Simulation summary

FeIr2PdTi2Zn2 in P-4m2; DFT-HSE06; lowest optical-branch frequency at the BZ center (negative for an imaginary mode): 108.6 cm-1
Se4SrY2 in P2/m; DFT-HSE06; average first-shell bond length around the Se site: 2.948 Å
tungsten disulfide in P-6m2, at a pressure of 1.5 GPa; HSE06+D3; calculated bandgap energy: 1.86 eV; vs experiment: WS2 (P-6m2): optical gap = 2.0 eV (film, 1 layer, photoluminescence)
FeNi6Sb in P4/mmm; DFT (LDA); calculated bandgap energy: 0.00 eV
AgCoLa2 in R3m; DFT-r2SCAN; density ρ: 6.847 g/cm3; average nearest-neighbour interatomic distance: 2.902 Å; cell parameter a: 4.058 Å; c-axis lattice parameter: 22.68 Å; shortest Ag–X distance (X any atom): 3.240 Å
CoV in Pm-3m, -0.5% [110] uniaxial strain; LAK; average DOS within approximately ±0.2 eV of the Fermi level: 0.349 states/eV per atom; mean Fermi velocity ⟨v_F⟩: 2.659 10⁵ m/s; spin polarisation of the electronic states near the Fermi level: 75.52 %; maximum atom-resolved spin moment: 1.771 Bohr magnetons; E_strain: 0.291 meV per atom; uniaxial stress σ (positive in tension): -1.355 GPa
ScZr2Rh4Zn in R-3m, -3% biaxial strain in the (11-20) plane; DFT-PBEsol; mean atomic volume: 15.6 A^3/atom
Ni5Sc in P6/mmm, sheared by +6.75% between the [1-100] and [11-20] axes; r²SCAN+rVV10; average DOS within approximately ±0.2 eV of the Fermi level: 0.731 states/eV per atom; spin polarisation of the electronic states near the Fermi level: -50.71 %; maximum atom-resolved spin moment: 0.476 Bohr magnetons